* monoclinic Rb2KUF6 (P21/c, No. 14): r2SCAN (remark: the magnetic order is undecided) maximum local moment m_max 2.47 μ_B, magnetisation μ0M 0.17 T
* ilmenite-type NiMnO3: r2SCAN+rVV10 density 5.83 g/cm3, energy relative to competing phases -64 meV/atom, cohesive energy (E_coh) 5.19 eV per atom
* Be2B2O5 (C2/c): HSE06 calculated Eg^dir 7.70 eV
* orthorhombic Cs2Zn3S4 (Ibam, No. 72): PBE average volume per atom 26.6 Å^3/atom
* PbCdIn2Te4 (I222): r2SCAN+rVV10 density 7.17 g/cm3, energy relative to competing phases 97 meV/atom, cohesive energy (E_coh) 2.84 eV per atom, total density of states (TDOS) at EF 0.03 per eV per atom
* triclinic SiBr2 (P-1, No. 2): r2SCAN+D4 average volume per atom 32.4 Å^3/atom [lab value: SiBr2 (C2/c): volume = 34.42 Å³/atom (250 K, diffraction)]
* rhombohedral Li6LuSb3 (R-3m, No. 166): r2SCAN ΔEf -0.83 eV per atom
* monoclinic Rb2Pb2TeSe2 (C2/c, No. 15): r2SCAN+rVV10 density 5.25 g/cm3, energy relative to competing phases 52 meV/atom, cohesive energy (E_coh) 3.11 eV per atom
* monoclinic CsTaBr2Cl4 (C2/c, No. 15): G0W0 with the Bethe-Salpeter equation (from r2SCAN) energy of the lowest-lying direct excitonic state at the G₀W₀+BSE level 2.99 eV, calculated excitonic binding energy entering the optical bandgap 1.61 eV
* (NH4)2MoCl6 (I4/mmm): r2SCAN+rVV10 ΔEf -0.88 eV per atom
* monoclinic V3O7 (P21/m, No. 11): r2SCAN+U (remark: the magnetic order is undecided) maximum local moment m_max 0.41 μ_B, magnetisation μ0M 0.08 T, absolute value of the spin polarization at EF 100 %, energy of the lowest non-ferromagnetic order relative to the ferromagnetic state 0.2 meV per magnetic atom
* tetragonal V4BeSiSb2 (I4/mcm, No. 140), spin-unpolarized: r2SCAN ΔEf -0.13 eV per atom
* filled skutterudite CeFe4P12 (Im-3): r2SCAN incompressibility 169 GPa [lab value: bulk modulus = 162 GPa (filled skutterudite, high-pressure X-ray diffraction)]
* CsTaN2 (I-42d): r2SCANh calculated Eg^dir 3.27 eV, calculated band gap with SOC 3.15 eV, density 6.70 g/cm3, energy relative to competing phases -248 meV/atom [lab value: CsTaN2 (Fd-3m): band gap = 2.2 eV (powder, diffuse reflectance)]
* triclinic Hg7Ga11Ge7P25 (P1, No. 1): HSE06 calculated band-gap energy 1.40 eV
* hexagonal MoTe (P63/m, No. 176): HSE06 calculated band-gap energy 0.00 eV